PBE predicts that Zr2CTe2 [I4/mmm] has a calculated electronic band gap of 0.0 eV.
RPBE gives Sc3InN4 [C2/m, #12] (C2/m atomic arrangement with 42% mixed pairs) (remark: doubtful: it includes the strain energy of another functional's geometry) a relative energy vs. the C2/m ordering with 46% heteroatomic pairs of -7.449 meV/atom.
HSE06@PBE predicts that WSTe [Pm] has a calculated minimum direct energy gap of 1.181 eV.
PET-MAD-S 1.6 (machine-learned potential) gives Y3BiO4Se2 [Amm2, #38] (biaxially strained by -1% in the (010) plane) a mean atomic volume of 18 Å^3/atom.
LDA gives SiGe [P-3m1, #164] (remark: without LO-TO splitting) a highest phonon wavenumber at q = 0 (without LO–TO splitting) of 489 cm^-1. When Si0.5Ge0.5 (diamond-type random alloy, Fd-3m) is measured, the highest zone-centre phonon is 490 cm⁻¹ (film, 300 K, Raman scattering).
SevenNet-0 (machine-learned potential) predicts that Sr2RuNbO6 [P4/mmm, #123] (under uniaxial strain of +2% in the [001] direction, other dimensions fixed) has a total energy per atom referenced to zero strain of 3.841 meV/atom and a stress along the uniaxial loading direction (positive for tension) of 4.537 GPa.
PBE+D3(BJ) predicts that a 2D slab of As2S3 has a conduction band minimum below the vacuum level of 4.4 eV.
rigid-ion Morse (force field) gives Ba2ZrTiO6 [P4/mmm, #123] (+2.4% [100] uniaxial strain) a total energy per atom referenced to zero strain of 6.192 meV/atom and a stress along the uniaxial loading direction (positive for tension) of 5.944 GPa.